{"compound": "Mg₂Ta₂O₇(010)", "space_group": "P-1", "system": "10.3 Å film", "method": "TASK", "calculated smallest direct gap [eV]": 5.439}
{"compound": "SbAsTe₃", "space_group": "C2/m", "system": "2D sheet, 1 layer", "method": "optB86b-vdW", "calculated smallest direct gap [eV]": 0.475}
{"compound": "BaAs2Te2Se6", "space_group": "P-1", "method": "GGA-PBEsol", "calculated smallest direct gap [eV]": 0.663}
{"compound": "Ba₂ThS₆(100)", "space_group": "P4₂/nmc", "system": "5.5 Å film", "experiment": "bulk Ba2ThS6 (P42/nmc): band gap 2.46 eV (optical measurement)", "method": "HISS", "calculated smallest direct gap [eV]": 3.508}
{"compound": "YSc2In2N5", "space_group": "I4/mmm", "method": "HSE06 hybrid DFT", "calculated smallest direct gap [eV]": 1.718}
{"compound": "SiGe", "space_group": "Pnnm", "method": "WC", "calculated smallest direct gap [eV]": 0.625}
{"compound": "Rb₂KCoH₆(110)", "space_group": "Fm-3m", "system": "5.9 Å film", "method": "HSE06 hybrid DFT", "calculated smallest direct gap [eV]": 2.828}
{"compound": "InAlSe₂(110)", "space_group": "P-1", "system": "14.1 Å film", "method": "vdW-DF3-opt1", "calculated smallest direct gap [eV]": 1.161}
{"compound": "RbLi2BiCl6", "space_group": "R-3", "method": "EV93", "calculated smallest direct gap [eV]": 4.279}
{"compound": "SnCl₂", "space_group": "C2/m", "system": "2D sheet, 1 layer", "experiment": "bulk SnCl2 (Pnma): band gap 3.9 eV (300 K, diffuse reflectance)", "method": "optB86b-vdW", "calculated smallest direct gap [eV]": 2.563}
{"compound": "SnSe3", "space_group": "P21/m", "system": "(100) surface, 5.6 Å film", "method": "GGA-PBEsol", "calculated smallest direct gap [eV]": 0.571}
{"compound": "BaAg2SnS2Se2", "space_group": "C2", "system": "(100) surface, 4.1 Å film", "method": "HSE06 hybrid DFT", "calculated smallest direct gap [eV]": 2.863}
{"compound": "Mg2Cd2S3Se", "space_group": "Cm", "system": "(010) surface, 4.1 Å film", "method": "sX-LDA", "calculated smallest direct gap [eV]": 3.356}
{"compound": "BaScAgS₂Se(110)", "space_group": "Cmcm", "system": "7.7 Å film", "method": "MS-B86bl", "calculated smallest direct gap [eV]": 2.232}
{"compound": "BaSr₃Sb₂O(100)", "space_group": "I4mm", "system": "5.0 Å film", "method": "HSE06 hybrid DFT", "calculated smallest direct gap [eV]": 1.136}
{"compound": "RbBi₂Br₇(110)", "space_group": "P-1", "system": "12.7 Å film", "method": "HSE06 hybrid DFT", "calculated smallest direct gap [eV]": 3.182}
{"compound": "InAlS₂(110)", "space_group": "C2/m", "system": "15.2 Å film", "method": "HSE06 hybrid DFT", "calculated smallest direct gap [eV]": 1.047}
{"compound": "In2SeS", "space_group": "Pmn21", "method": "r2SCAN meta-GGA", "calculated smallest direct gap [eV]": 1.880}
{"compound": "WMoSe₂Te₂", "space_group": "Cm", "system": "2D sheet, 2 layers", "method": "DFT-LDA", "calculated smallest direct gap [eV]": 1.103}
{"compound": "Ba₂OHI", "system": "thin (100)-oriented layer, about 12 Å thick (on the ordered crystal's own axes)", "method": "HSE06 hybrid DFT", "calculated smallest direct gap [eV]": 4.089}
{"compound": "AgSCO₃F₃", "space_group": "R-3", "method": "r2SCAN+D4", "calculated smallest direct gap [eV]": 3.907}
{"compound": "AgCuHgSiS₄(100)", "space_group": "I-4", "system": "8.3 Å film", "method": "HSEsol", "calculated smallest direct gap [eV]": 0.674}
{"compound": "InGaAl₂P₂Sb₂(010)", "space_group": "Cm", "system": "4.1 Å film", "method": "HSE06@PBE", "calculated smallest direct gap [eV]": 2.306}
{"compound": "In₂PAs(010)", "space_group": "Cm", "system": "6.3 Å film", "method": "HSE06 hybrid DFT", "calculated smallest direct gap [eV]": 1.452}